Calculated properties

MACE-MPA-0 (machine-learned potential) predicts that NiCuPt [Imma] (at 4.5 GPa) has a V/N of 12 Å³ per atom.
PBEsol gives TiNiAl₆ [C2/m, No. 12] (pressure: 5 GPa) a V/N of 14 Å³ per atom.
vdW-DF3-opt2 gives Ag3Bi2 [C2/m] a density of states within about 0.2 eV of the Fermi energy of 0.382 states/eV per atom.
MS1 gives TaWMo₄CuIr [Pmm2, No. 25] (+3% biaxial strain parallel to (010)) (remark: doubtful: the average over energy may be far from the value at the Fermi level itself, and can even change the other way) a density of states within about 0.2 eV of the Fermi energy of 1.113 states/eV per atom.
PET-OMat-S (machine-learned potential) predicts that WTi2Al3 [Amm2] has a V/N of 16 Å³ per atom.
PBEsol predicts that Y₂CoMoO₆ [R-3, No. 148] (remark: not the ground state; doubtful) has a max. atomic spin moment ms of 1.848 μ_B.
r2SCAN gives Sc₄AgZn₂Al [C2/m, No. 12] (R-3m-type ordering) a V/N of 19 Å³ per atom.
r2SCAN predicts that Lu₂BiO₂ [I4/mmm, No. 139] (pressure: 4 GPa) has a density of states within about 0.2 eV of the Fermi energy of 0.106 states/eV per atom.
LDA gives Cd₂SnGeAs₄ [Aem2, No. 39] (remark: doubtful: it includes the strain energy of another functional's geometry) a ΔE relative to the I-42m configuration of -0.874 meV per atom.
HSE06+D3 predicts that C₆H₆N₂O₄S [Cc, No. 9] (+1.5% [001]/[010] shear strain) has a calculated VBM–CBM gap of 3.9 eV.
HSE06+D3(BJ) gives HfTaSnS6 [P3m1] (remark: doubtful: the run may have ended in a false, metastable or unconverged electronic or spin state) a density of states within about 0.2 eV of the Fermi energy of 0.133 states/eV per atom.
r2SCAN+SOC predicts that La2AlSi2 [Immm] (on the lattice of Sc2AlSi2) has a density of states within about 0.2 eV of the Fermi energy of 0.477 states/eV per atom.
PET-OMat-S (machine-learned potential) gives Hf5Co [Cmmm] a formation enthalpy of -0.1 eV per atom.
As measured, ZnO (P63mc) has a band gap of 3.37 eV (powder, 10 K, photoluminescence). PBEsol+D3(BJ) predicts that wurtzite zinc monoxide [P6₃mc, No. 186] has a calculated VBM–CBM gap of 0.7 eV.
LDA+U predicts that YCuF₆ [R-3m, No. 166] has a magnetization M of 0.2 μ_B/atom.
HSE06+D3 gives O1-nickel(IV) oxide [P-3m1, No. 164] (under uniaxial strain of +1.6% in the [1-100] direction) a calculated Eg^dir of 2.743 eV, an elastic strain energy of 2.880 meV per atom and a stress along the uniaxial loading direction (positive for tension) of 5.830 GPa.